Compound	Space group	Case	Theory	Remark	Result	observed
trigonal Pt3Si2	P-3m1, no. 164	-	PET-OMAD-S (machine-learned potential)	-	heat of formation -0.56 eV per atom	-
tetragonal TaIrRhAl	I-4m2, no. 119	-	PET-OMAD-S (machine-learned potential)	-	average volume per atom 14.7 A^3/atom	-
trigonal BaInP	P3m1, no. 156	-	DFT (LDA)	doubtful: the k-points may have missed a band edge, or a crossing of bands	calculated energy band gap 0.76 eV	-
tetragonal TiZn2Ga	P4/mmm, no. 123	-	HSE12s+SOC	-	mean density of states in a window of roughly ±0.2 eV centred on EF 0.304 states/eV per atom; average electron speed at the Fermi level 6.451 10⁵ m/s	-
monoclinic ordered Zr0.5Ti0.5Te3	Pm, no. 6	-	optB88-vdW	-	mean density of states in a window of roughly ±0.2 eV centred on EF 0.330 states/eV per atom	-
cubic TiSe	Pm-3m, no. 221	-	DFT-PBEsol	-	electron-phonon resistivity at 300 K 26.7 μΩ-cm	-
Sr2AsCl	R-3m	+3% biaxial strain in the (0001) plane	DFT (LDA)	-	lowest optical-branch frequency at the BZ center (negative for an imaginary mode) 98.52 cm⁻¹; average ε∞ 6.446; n_avg (long-wavelength limit, mean over directions) 2.539	-
rhombohedral Hf2WSn3	R-3m, no. 166	-	DFT (LDA)	-	heat of formation 0.17 eV per atom	-
rutile VO2	P4_2/mnm, no. 136	at p = 2.5 GPa	DFT (LDA)	doubtful	average volume per atom 9.3 A^3/atom	VO2 (P42/mnm) at ambient pressure: volume = 9.77 Å³/atom (diffraction)
HfTiMoPd	F-43m	-	DFT-PBEsol	-	mean density of states in a window of roughly ±0.2 eV centred on EF 0.442 states/eV per atom; average electron speed at the Fermi level 3.859 10⁵ m/s; G_Hill 76.74 GPa; Young's modulus E in the Hill approximation 201.7 GPa; C11 294.5 GPa; C12 124.1 GPa	-
hexagonal Na3AgTe	P6_3/m, no. 176	-	rev-vdW-DF2	doubtful: it includes the strain energy of another functional's geometry	heat of formation -0.46 eV per atom	-
Ir2Si	Fm-3m	-	DFT-r2SCAN	-	heat of formation -0.53 eV per atom	-